r2SCAN+D3(BJ) run on NbCdCl4 (C2/m) finished: volumetric mass density = 3.797 g/cm3, mean distance to the closest neighbouring atom = 2.522 Å, cell parameter a = 12.92 Å, b = 3.217 Å, unit-cell edge length c = 8.073 Å, conventional unit-cell parameter β = 115.2 °
r2SCAN+D3(BJ) run on GaSCl (R3m) finished: volumetric mass density = 3.277 g/cm3, mean distance to the closest neighbouring atom = 2.187 Å, cell parameter a = 3.629 Å, avg. NN distance at the Ga site (4 neighbors) = 2.267 Å
r²SCAN run on Zn2PCl2 (C2/m) finished: volumetric mass density = 3.711 g/cm3, mean distance to the closest neighbouring atom = 2.287 Å, cell parameter a = 9.081 Å, b = 7.373 Å, unit-cell edge length c = 6.844 Å, conventional unit-cell parameter β = 114.7 °
r2SCAN+D3(BJ) run on HfSnSe4 (P-3m1), periodic 2/2 multilayer finished: volumetric mass density = 6.577 g/cm3, mean distance to the closest neighbouring atom = 2.688 Å, cell parameter a = 3.788 Å, unit-cell edge length c = 24.91 Å, mean interatomic distance between tin and its 6 nearest neighbouring atoms = 2.701 Å, mean interatomic distance between hafnium and its 6 nearest neighbouring atoms = 2.676 Å
r²SCAN run on wolframite indium tantalate finished: volumetric mass density = 8.234 g/cm3, mean distance to the closest neighbouring atom = 1.962 Å, cell parameter a = 4.842 Å, b = 5.799 Å, unit-cell edge length c = 5.168 Å, conventional unit-cell parameter β = 91.32 °; vs experiment: a = 4.829, b = 5.779, c = 5.159 Å (powder XRD, on the paper's own axes)
r²SCAN run on ZrRhSi (Pnma) finished: volumetric mass density = 7.684 g/cm3, mean distance to the closest neighbouring atom = 2.559 Å, cell parameter a = 6.575 Å, b = 3.930 Å, unit-cell edge length c = 7.433 Å, avg. NN distance at the Rh site (4 neighbors) = 2.463 Å
r²SCAN run on LaSc2In2Ga (I4/mmm) finished: volumetric mass density = 6.146 g/cm3, mean distance to the closest neighbouring atom = 3.068 Å, cell parameter a = 5.094 Å, unit-cell edge length c = 21.99 Å, mean interatomic distance between indium and its 13 nearest neighbouring atoms = 3.279 Å, mean interatomic distance between gallium and its 13 nearest neighbouring atoms = 3.317 Å
GGA-PBEsol run on Eu2PdPtGe6 (Amm2) finished: volumetric mass density = 8.819 g/cm3, mean distance to the closest neighbouring atom = 2.609 Å, cell parameter a = 6.270 Å, b = 6.281 Å, unit-cell edge length c = 9.957 Å, avg. NN distance at the Eu site (17 neighbors) = 3.362 Å
r²SCAN run on Pd2Cd5Au (Cmmm) finished: volumetric mass density = 11.11 g/cm3, mean distance to the closest neighbouring atom = 2.910 Å, cell parameter a = 6.013 Å, b = 7.933 Å, unit-cell edge length c = 6.090 Å, mean interatomic distance between gold and its 12 nearest neighbouring atoms = 2.943 Å
r²SCAN run on YInSc2Te2 (P4mm) finished: volumetric mass density = 5.732 g/cm3, mean distance to the closest neighbouring atom = 3.037 Å, mean interatomic distance between yttrium and its 5 nearest neighbouring atoms = 3.269 Å, mean interatomic distance between indium and its 5 nearest neighbouring atoms = 3.264 Å
r2SCAN+D3(BJ) run on Hf3TaSe6Te2 (P2/m) finished: volumetric mass density = 7.766 g/cm3, mean distance to the closest neighbouring atom = 2.674 Å, cell parameter a = 6.465 Å, b = 3.720 Å, unit-cell edge length c = 12.85 Å, conventional unit-cell parameter β = 90.46 °
r2SCAN+rVV10 run on SnZnTe2 (P3m1) finished: volumetric mass density = 5.491 g/cm3, mean distance to the closest neighbouring atom = 2.704 Å, cell parameter a = 4.275 Å, unit-cell edge length c = 16.78 Å, avg. NN distance at the Sn site (4 neighbors) = 2.889 Å
r²SCAN run on CaAlGaSe4 (Ama2) finished: volumetric mass density = 4.221 g/cm3, mean distance to the closest neighbouring atom = 2.503 Å, cell parameter a = 10.69 Å, b = 10.67 Å, unit-cell edge length c = 6.249 Å, avg. NN distance at the Ca site (8 neighbors) = 3.176 Å
HSE run on ordered Ga0.8Al0.2P (I-4) finished: volumetric mass density = 3.744 g/cm3, mean distance to the closest neighbouring atom = 2.367 Å, cell parameter a = 8.645 Å, unit-cell edge length c = 5.468 Å, avg. NN distance at the P site (4 neighbors) = 2.368 Å
GGA-PBEsol run on KSbSe2 (R-3m) finished: volumetric mass density = 4.646 g/cm3, mean distance to the closest neighbouring atom = 2.978 Å, cell parameter a = 4.153 Å, unit-cell edge length c = 22.88 Å, avg. NN distance at the K site (6 neighbors) = 3.262 Å
r²SCAN run on Pd3Ni3CuAu2In3 (P-1) finished: volumetric mass density = 11.88 g/cm3, mean distance to the closest neighbouring atom = 2.704 Å, cell parameter a = 5.488 Å, b = 5.504 Å, unit-cell edge length c = 6.798 Å, mean interatomic distance between gold and its 12 nearest neighbouring atoms = 2.792 Å
r²SCAN run on TaCoGe (P4/nmm) finished: volumetric mass density = 12.39 g/cm3, mean distance to the closest neighbouring atom = 2.467 Å, cell parameter a = 3.675 Å, unit-cell edge length c = 6.201 Å, avg. NN distance at the Ta site (9 neighbors) = 2.696 Å
r²SCAN run on TiMoC (Pmn2_1) finished: volumetric mass density = 6.908 g/cm3, mean distance to the closest neighbouring atom = 2.099 Å, cell parameter a = 2.975 Å, b = 5.302 Å, unit-cell edge length c = 4.749 Å, avg. NN distance at the Mo site (3 neighbors) = 2.119 Å
r²SCAN run on ordered In0.5Ga0.5S (Ima2) finished: volumetric mass density = 4.287 g/cm3, cell parameter a = 6.887 Å, b = 9.156 Å, unit-cell edge length c = 6.110 Å
r²SCAN run on Ca3ZnAl3Cd2 (P-62m) finished: volumetric mass density = 3.956 g/cm3, mean distance to the closest neighbouring atom = 2.878 Å, cell parameter a = 7.562 Å, unit-cell edge length c = 4.166 Å, avg. NN distance at the Cd site (9 neighbors) = 3.081 Å
r²SCAN run on Na2LiInBr2Cl4 (P1) finished: volumetric mass density = 2.937 g/cm3, mean distance to the closest neighbouring atom = 2.596 Å, cell parameter a = 6.714 Å, b = 6.732 Å, unit-cell edge length c = 7.680 Å, mean interatomic distance between bromine and its 4 nearest neighbouring atoms = 2.877 Å
r²SCAN run on MoNb6Pd (I4/mmm) finished: volumetric mass density = 9.108 g/cm3, mean distance to the closest neighbouring atom = 2.812 Å, cell parameter a = 4.598 Å, unit-cell edge length c = 13.11 Å, avg. NN distance at the Mo site (14 neighbors) = 2.998 Å
r²SCAN run on ZnAu2Al (Cm) finished: volumetric mass density = 12.54 g/cm3, mean distance to the closest neighbouring atom = 2.616 Å, cell parameter a = 9.083 Å, b = 3.342 Å, unit-cell edge length c = 4.391 Å, conventional unit-cell parameter β = 104.8 °
r²SCAN run on ordered CdS0.4Te0.6 (I-4m2) finished: volumetric mass density = 5.414 g/cm3, mean distance to the closest neighbouring atom = 2.701 Å, cell parameter a = 4.478 Å, unit-cell edge length c = 30.87 Å, avg. NN distance at the Cd site (4 neighbors) = 2.725 Å